Computed values

With PBE, we obtain for AsCa4CsO3 (space group P-6m2) a me* of 0.36 mₑ.
With PBEsol, we obtain for half-Heusler CoNbSb (+2.4% biaxial strain in the (001) plane) an atomic volume of 18 Å^3/atom.
With PBE, we obtain for Cu2In2S3Se (space group C2) (+1% uniaxial strain along [010]) (remark: doubtful: so small a gap may close between the k-points) a calculated band gap of 0.0 eV. In the lab, CuInS1.5Se0.5 (alloy, I-42d) shows a band gap of 1.3 eV (film, spray pyrolysis).
Calculations on AlSc3O6 (space group Cm) with PBE yield a mass density of 3.704 g/cm3, a mean nearest-neighbour (NN) spacing of 1.979 Å, an a-axis length of 11.43 Å, a length of lattice vector b of 3.108 Å, a cell length c of 6.761 Å and a conventional-cell β of 105.8 deg.
Calculations on O6Sr2TiZr (space group I4/m) (-3% biaxial strain in the (110) plane) with PBE yield a cell length c of 7.912 Å, a mass density of 5.388 g/cm3, a mean nearest-neighbour (NN) spacing of 2.084 Å, a minimum first-shell coordination distance d_min of Zr of 2.039 Å, a d_max from Zr to its first coordination shell of 2.124 Å and an εzz (z normal to the (110) plane) of 2.077 %.
Calculations on AlCuRu (space group I4mm) with PET-OMat-S (machine-learned potential) yield an atomic volume of 13 Å^3/atom.
Calculations on C5Mo2W3 (space group Cm) (-1.5% biaxial strain in the (100) plane) with SevenNet-0 (machine-learned potential) yield a strain energy Es of 8.501 meV atom⁻¹ and an average in-plane stress (σxx + σyy)/2 (tensile > 0) of -8.769 GPa.
Calculations on rock-salt InN (space group Fm-3m) with LDA yield a longitudinal acoustic velocity (polycrystalline average) of 6.239 km/s, a polycrystalline shear wave velocity of 3.568 km/s and a Debye characteristic temperature from elastic data of 509.9 K. When InN (P63mc) is measured, the Debye temperature is 660 K (calorimetric, fit over narrow temperature range, heat capacity Debye fit).
Calculations on IrPtRu3Si5 (space group P4mm) with r²SCAN yield a formation energy from the elements of -0.5 eV/atom.
Calculations on Fe7Ni (space group Im-3m) (+1.6% biaxial strain in the (111) plane, other dimensions held) with CHGNet 0.3.0 (machine-learned potential) yield a strain energy Es of 4.111 meV atom⁻¹ and an average in-plane stress (σxx + σyy)/2 (tensile > 0) of 3.427 GPa.
Calculations on AlGaInN3 (space group P3m1) (+3.6% uniaxial strain along [11-20], other dimensions held) with PBEsol yield a direction-averaged hole mass mh (harmonic mean) of 0.518 mₑ, a strain energy Es of 13.13 meV atom⁻¹ and a uniaxial stress (tension positive) of 9.377 GPa.
With PBE, we obtain for Pb4S3Se (space group P2/c) a mass density of 7.518 g/cm3, a mean nearest-neighbour (NN) spacing of 2.991 Å, an a-axis length of 7.412 Å, a length of lattice vector b of 8.562 Å, a cell length c of 7.413 Å and a conventional-cell β of 109.5 deg.
With LAK, we obtain for a sheet of GeBi2STe3 (+4.5% uniaxial strain in its plane, at right angles to a shortest lattice vector) (remark: doubtful) a CBM depth below vacuum of 5.0 eV.
With PBEsol, we obtain for an atomically thin sheet of CrNbSe4 an a-axis length of 3.417 Å, a length of lattice vector b of 5.787 Å, a mean nearest-neighbour (NN) spacing of 2.489 Å, a separation of the outermost nuclei along the surface normal of 3.261 Å, a minimum first-shell coordination distance d_min of Cr of 2.474 Å and a d_max from Cr to its first coordination shell of 2.480 Å.
With GW (G₀W₀@LDA), we obtain for cubic ILi (at 1 GPa) a calculated band gap of 6.1 eV. Experiment gives ILi (Fm-3m) at ambient pressure an optical gap of 5.94 eV (lowest exciton peak).
With SevenNet-l3i5 (machine-learned potential), we obtain for rock-salt TaC (space group Fm-3m) a formation energy from the elements of -0.6 eV/atom. When it is measured, the formation enthalpy is -144.1 kJ/mol, or -0.7467 eV/atom (compiled thermochemical value).